First-principles data

As measured, unstrained GeO2 (P42/mnm) has a volume of 9.21 Å³/atom (diffraction). Within MACE-MPA-0 (machine-learned potential), rutile GeO2 (P4_2/mnm) ((100) biaxial strain, ε = -1%) is found to have an average volume per atom of 9.6 Å3/atom.
Within PBEsol, Al3As2Sb (Imm2) is found to have a lowest zone-center optical phonon frequency (negative if imaginary) of 70.88 cm-1.
Within PET-OMat-S (machine-learned potential), Nb2AlC MAX phase (P63/mmc) is found to have a stiffness matrix element C44 of 119.9 GPa.
Within r2SCAN, NbScH2 (Pmmm) (+1.6% strain applied along the [100] axis) is found to have a N(E) within ~0.2 eV of EF of 0.392 states/eV per atom, a Fermi-surface average of vF of 3.413 10⁵ m/s, a strain energy of 1.957 meV per atom and a uniaxial tensile stress (negative in compression) of 3.385 GPa.
AlInCdO4 (Imma) ((001) biaxial strain, ε = +4.5%) was studied in optB86b-vdW, where its CBM effective mass equals 0.20 m_e.
Within rev-vdW-DF2, Sn3SiS4Se4 (P-3m1) is found to have an average volume per atom of 23.3 Å3/atom.
KNiS6I (P312) was studied in MACE-MPA-0 (machine-learned potential) (remark: doubtful: it relaxed to a cell whose proportions differ from the given one's by over 8%), where its average volume per atom equals 31.7 Å3/atom.
CoZrH3 (Cmcm) (spins alternating (001) planes) was studied in vdW-DF2, where its average volume per atom equals 8.5 Å3/atom.
AlGa5Sb6 (P3m1) ((11-20) biaxial strain, ε = +1.5%) was studied in PBEsol, where its average volume per atom equals 29.3 Å3/atom.
Within MACE-MPA-0 (machine-learned potential), SnPbLa2Se6 (I4/m) (remark: without LO-TO splitting) is found to have a top zone-centre optical mode of 196 cm-1.
Experimentally, unstrained In (I4/mmm) has a volume of 26.02 Å³/atom (diffraction). body-centered tetragonal In ((001) biaxial strain, ε = +3.6%) was studied in PET-MAD-S 1.6 (machine-learned potential), where its average volume per atom equals 26.6 Å3/atom.
CsSbP2O8 (P-3) (+1.6% uniaxial strain along [0001], other dimensions held) was studied in PBEsol, where its calculated Eg equals 3.18 eV.